## R8 germanium, (11-20) slab, film thickness: 12.3 Å, termination: H
PBEsol results
electron affinity: 3.99 eV

## ordered CuCl<sub>0.5</sub>I<sub>0.5</sub> [Pmc2<sub>1</sub>, orthorhombic], (010) slab, 7.0 Å thick film
PBE+D3(BJ) results
electron affinity: 2.72 eV

## ZrO<sub>2</sub> (zirconia) [Pca2<sub>1</sub>, orthorhombic], (100) slab, 10.5 Å thick film
PBEsol results
remark: doubtful: a label or description may not fit the structure that was computed
electron affinity: 3.80 eV
observed: ZrO2 (phase not stated): electron affinity = 2.07 eV

## CdHgZnTe<sub>3</sub> [Imm2, orthorhombic], (010) slab, 4.5 Å thick film
HSE06@PBE results
electron affinity: 3.32 eV

## GaVC2 [P63mc], (11-20) surface, 5.0 Å film
PBEsol results
electron affinity: 4.18 eV

## GeSi<sub>3</sub>H, sheet, outermost H replaced by Cl
PBEsol results
electron affinity: 5.27 eV

## NaLuS<sub>2</sub> (sodium lutetium sulfide) [R-3m, rhombohedral], (11-20) slab, 7.6 Å thick film
HSE06 results
electron affinity: 2.17 eV

## cubic barium chloride [Fm-3m, cubic], (111) slab, 17.1 Å thick film
PBE0@PBE results
electron affinity: 1.16 eV

## Sc2InN3 [Immm], (010) surface, 6.8 Å film
PBEsol results
electron affinity: 3.00 eV

## GeSi<sub>2</sub> [C2/m, monoclinic], (100) slab, film thickness: 17.5 Å, termination: H
MS2 results
electron affinity: 3.69 eV

## CaH4CdO4 [P2/m], sheet, 1 layer
PBE+D3(BJ) results
electron affinity: 1.72 eV

## Si<sub>2</sub>As<sub>2</sub>O [Cmc2<sub>1</sub>, orthorhombic], (010) slab, 6.3 Å thick film
PBEsol results
electron affinity: 4.08 eV

## WMoS<sub>2</sub>Se<sub>2</sub> [Pm, monoclinic], sheet, 3L
r2SCAN results
remark: doubtful
electron affinity: 5.69 eV

## Hf<sub>2</sub>ZrSe<sub>6</sub>, sheet
PBEsol results
electron affinity: 5.10 eV

## Sr<sub>2</sub>MgWO<sub>6</sub> (strontium magnesium tungstate) [I4/m, tetragonal], (100) slab, 8.4 Å thick film
r2SCAN results
electron affinity: 3.39 eV

## Al<sub>3</sub>BN<sub>4</sub>, sheet
PBEsol results
electron affinity: 2.44 eV

## ZrSn2PtSe8 [P2/m], sheet, 1 layer
r²SCAN+D3(BJ) results
electron affinity: 5.46 eV

## Ta2O5 [Cmmm], (110) surface, 11.0 Å film
PBEsol results
electron affinity: 4.21 eV
observed: Ta2O5 (phase not stated): electron affinity = 3.3 eV

## CdPbSSe [R3m, rhombohedral], (11-20) slab, 4.1 Å thick film
PBEsol results
electron affinity: 3.35 eV

## BN (boron nitride) [P-6m2, hexagonal], sheet, 2L
rVV10 results
remark: doubtful
electron affinity: 1.45 eV
observed: BN (cubic, F-43m): electron affinity = -0.3 eV

## Ge2SeTe [Pmc21], sheet, 3 layers
optB88-vdW results
remark: doubtful: the cells may differ in a second way, such as a distortion that only some of them made, so their differences needn't come from the stated change
electron affinity: 3.76 eV

## Sn2Pt2Se3S5, sheet
revPBE results
remark: doubtful
electron affinity: 4.62 eV

## rock-salt AgCl [Fm-3m], (001) surface, 14.0 Å film
PBEsol results
electron affinity: 4.69 eV
observed: AgCl (Fm-3m): electron affinity = 3 eV

## ordered In<sub>0.5</sub>Ga<sub>0.5</sub>Te [R-3m, rhombohedral], (11-20) slab, 4.2 Å thick film
PBEsol results
electron affinity: 4.76 eV

## BAs (boron arsenide), Al incorporated on the B sublattice (Al<sub>B</sub>) in a sheet, 1 out of 16
PBEsol results
electron affinity: 4.09 eV

## galena (lead sulfide) [Fm-3m, cubic], (001) slab, 5.9 Å thick film
PBEsol results
electron affinity: 2.91 eV
observed: PbS (Fm-3m): electron affinity = 4.6 eV (300 K)

## GeSi<sub>2</sub>N<sub>4</sub> [P2<sub>1</sub>/m, monoclinic], (010) slab, 5.9 Å thick film
PBE results
electron affinity: 4.47 eV

## α-quartz SiO2 [P3221], (0001) surface, 5.5 Å film
PBEsol results
electron affinity: 4.78 eV
observed: SiO2 (amorphous): electron affinity = 0.9 eV (298 K)

## 2H-molybdenum ditelluride, sheet, 3L
LDA results
electron affinity: 4.21 eV
observed: MoTe2 (P63/mmc): electron affinity = 4.14 eV (film, 5.6 nm, UPS valence edge combined with the Tauc gap)

## Si<sub>3</sub>CGe<sub>2</sub> [Imm2, orthorhombic], (100) slab, 3.6 Å thick film
PBEsol results
electron affinity: 4.26 eV

## thortveitite-type indium germanate, (110) slab, 15.9 Å thick film
BLYP results
electron affinity: 5.80 eV

## wurtzite ZnO [P63mc], (10-10) surface, 5.6 Å film
PBEsol results
electron affinity: 4.60 eV
observed: electron affinity = 4.6 eV (single crystal, (10-10) face, sputtered and annealed, extrapolated to time zero after annealing, ARUPS)